formula; symmetry; system; measured; method; remark; result
κ-Co3AlC; Pm-3m; using the Co3ZnC cell parameters; -; DFT-PBE; -; "avg. NN distance rNN 2.021 Å; average distance from the Al site to its 12 nearest neighbors 2.640 Å"
ScBa2NbO6; P4/mmm; (001) in-plane biaxial strain of +1.6%, no out-of-plane cell relaxation; -; DFT (r2SCAN); -; "avg. NN distance rNN 2.193 Å; shortest Sc nearest-neighbour distance 2.091 Å; longest Sc bond length in the first coordination shell 2.217 Å"
HfCoNiSi2; I-4m2; (001) in-plane biaxial strain of -2.4%, no out-of-plane cell relaxation; -; DFT (r2SCAN); -; "avg. NN distance rNN 2.326 Å; shortest Si nearest-neighbour distance 2.211 Å; longest Si bond length in the first coordination shell 2.267 Å"
Na2GaAlO4; P-3m1; using the Cu2GaAlO4 cell parameters; -; DFT-PBEsol; -; "avg. NN distance rNN 1.912 Å; average distance from the Na site to its 2 nearest neighbors 1.917 Å"
YHfC4; Pmmm; (001) in-plane biaxial strain of +1%, no out-of-plane cell relaxation; -; DFT-PBEsol; -; "avg. NN distance rNN 1.894 Å; shortest Y nearest-neighbour distance 2.746 Å; longest Y bond length in the first coordination shell 2.932 Å"
CaZrNi6B; P4mm; on the lattice of CaZrPt6B; -; DFT-PBEsol; -; "avg. NN distance rNN 2.410 Å; average distance from the Ni site to the atoms in its nearest-neighbour shell 2.769 Å"
HFeO2; Pmn21; +4.5% shear strain between [100] and [001]; -; DFT (LDA); -; "avg. NN distance rNN 1.364 Å; shortest Fe nearest-neighbour distance 1.880 Å; longest Fe bond length in the first coordination shell 1.911 Å"
TaW3Ag; Cm; +2% uniaxial strain along [001], other dimensions held; -; DFT (r2SCAN); -; "avg. NN distance rNN 2.742 Å; shortest Ag nearest-neighbour distance 2.771 Å; longest Ag bond length in the first coordination shell 3.258 Å"
CaTiO3; R3m; using the SrTiO3 cell parameters; -; DFT-PBEsol; -; "avg. NN distance rNN 1.982 Å; average distance from the Ca site to its 12 nearest neighbors 2.772 Å"
Ge5SnO6; -; sheet; -; DFT-PBE; -; "avg. NN distance rNN 2.010 Å; geometric thickness (center to center of the outermost atoms) 2.265 Å; unit cell dimension a 4.182 Å; b-axis lattice constant 9.515 Å; average distance from the Ge site to its 4 nearest neighbors 2.115 Å"
YbReMnSb2; P3m1; +1.5% uniaxial strain along [0001], other dimensions held; -; DFT-PBE; -; "avg. NN distance rNN 2.746 Å; shortest Sb nearest-neighbour distance 2.661 Å; longest Sb bond length in the first coordination shell 2.750 Å"
HfTiB4; P6/mmm; +3.6% uniaxial strain along [0001], other dimensions held; -; DFT (r2SCAN); -; "avg. NN distance rNN 2.016 Å; shortest B nearest-neighbour distance 1.780 Å; longest B bond length in the first coordination shell 1.780 Å"
HfZrTi2O8; Pmm2; +4.5% shear deformation between [001] and [010]; -; DFT-PBEsol; -; "avg. NN distance rNN 1.978 Å; shortest Zr nearest-neighbour distance 2.022 Å; longest Zr bond length in the first coordination shell 2.177 Å"
W2S3Se; P-6m2; using the Zr2S3Se cell parameters; -; rev-vdW-DF2; -; "avg. NN distance rNN 2.543 Å; average distance from the W site to its 6 nearest neighbors 2.552 Å"
CoTiF6; Fm-3m; on the lattice of CoZrF6; -; DFT (r2SCAN); -; "avg. NN distance rNN 1.935 Å; average distance from the Ti site to its 6 nearest neighbors 1.910 Å"
WMoN2; P-3m1; under uniaxial strain of -4.5% in the [1-100] direction, other dimensions fixed; -; DFT-PBE; -; "avg. NN distance rNN 2.155 Å; shortest Mo nearest-neighbour distance 2.159 Å; longest Mo bond length in the first coordination shell 2.166 Å"
SnSi3S8; C2; +5.4% shear strain between [010] and [001]; -; DFT-PBE; -; "avg. NN distance rNN 2.172 Å; shortest Si nearest-neighbour distance 2.134 Å; longest Si bond length in the first coordination shell 2.172 Å"
V2SbAsS6; Cm; on the lattice of V2PAsS6; -; PBE+D3(BJ); -; "avg. NN distance rNN 2.376 Å; average distance from the Sb site to its 3 nearest neighbors 2.416 Å"
AlB3N4; P-4m2; (110) in-plane biaxial strain of +3%, no out-of-plane cell relaxation; -; DFT (r2SCAN); -; "avg. NN distance rNN 1.659 Å; shortest Al nearest-neighbour distance 1.850 Å; longest Al bond length in the first coordination shell 1.850 Å"
NaBiZr2O6; R3; (10-10) in-plane biaxial strain of +2%, no out-of-plane cell relaxation; -; DFT (r2SCAN); -; "avg. NN distance rNN 2.124 Å; shortest Zr nearest-neighbour distance 2.020 Å; longest Zr bond length in the first coordination shell 2.273 Å"
HgSO4; Pmn2_1; -; a = 6.572, b = 4.778, c = 4.812 Å (diffraction, on the paper's own axes); DFT-PBE; doubtful; "avg. NN distance rNN 1.612 Å; unit cell dimension a 6.543 Å; b-axis lattice constant 5.049 Å; unit-cell parameter c 5.076 Å; average distance from the Hg site to its 6 nearest neighbors 2.531 Å"
MoW3S8; Imm2; (001) in-plane biaxial strain of +1.6%, no out-of-plane cell relaxation; -; PBE+D3(BJ); -; "avg. NN distance rNN 2.405 Å; shortest Mo nearest-neighbour distance 2.407 Å; longest Mo bond length in the first coordination shell 2.412 Å"
MgCd3Zn4O8; P3m1; under uniaxial strain of +1% in the [0001] direction, other dimensions fixed; -; DFT-PBE; -; "avg. NN distance rNN 2.037 Å; shortest Cd nearest-neighbour distance 2.188 Å; longest Cd bond length in the first coordination shell 2.250 Å"
SnGe2Te3; Cm; (100) in-plane biaxial strain of -3%, no out-of-plane cell relaxation; -; DFT-PBE; -; "avg. NN distance rNN 2.865 Å; shortest Te nearest-neighbour distance 2.816 Å; longest Te bond length in the first coordination shell 3.462 Å"
TaSnPt2S8; P2/m; using the TaSnPt2Se8 cell parameters; -; r2SCAN+D3(BJ); -; "avg. NN distance rNN 2.459 Å; average distance from the S site to its 3 nearest neighbors 2.506 Å"
Ni2GeSi; P2_1; (001) in-plane biaxial strain of +2%, no out-of-plane cell relaxation; -; DFT-PBEsol; -; "avg. NN distance rNN 2.384 Å; shortest Si nearest-neighbour distance 2.353 Å; longest Si bond length in the first coordination shell 2.931 Å"
NiAs-type FeTe; -; under uniaxial strain of +1% in the [0001] direction, other dimensions fixed; -; DFT-PBEsol; -; "avg. NN distance rNN 2.574 Å; shortest Te nearest-neighbour distance 2.634 Å; longest Te bond length in the first coordination shell 2.634 Å"
Sc2InN3; P-3m1; +3.6% shear deformation between [0001] and [1-100]; -; DFT-PBE; -; "avg. NN distance rNN 2.245 Å; shortest N nearest-neighbour distance 2.220 Å; longest N bond length in the first coordination shell 2.365 Å"
Cr4OS3Cl4; Pmm2; on the lattice of Cr4OS3Br4; -; rev-vdW-DF2; -; "avg. NN distance rNN 2.310 Å; average distance from the Cl site to its 2 nearest neighbors 2.376 Å"
LaMoGe3; P6_3/mmc; using the LaCrGe3 cell parameters; -; DFT-PBE; -; "avg. NN distance rNN 2.651 Å; average distance from the Mo site to its 6 nearest neighbors 2.570 Å"
CuRu3Al2; P-3m1; on the lattice of NbRu3Al2; -; DFT-PBE; -; "avg. NN distance rNN 2.628 Å; average distance from the Cu site to its 8 nearest neighbors 2.648 Å"
InAl2N3; P3m1; (0001) in-plane biaxial strain of -4.5%, no out-of-plane cell relaxation; -; DFT-PBEsol; -; "avg. NN distance rNN 1.879 Å; shortest In nearest-neighbour distance 2.041 Å; longest In bond length in the first coordination shell 2.116 Å"